Simulation summary

1. CsCl-type ZrRu: LDA volume per atom 16 A^3/atom [observed: volume = 17.16 Å³/atom (diffraction)]
2. ordered Mg0.5Zn0.5Cl2 in C2/m, biaxial ε∥ = -0.8%, (100) plane: PBEsol+D3 (remark: doubtful) directionally averaged hole effective mass (harmonic mean) 1.248 m₀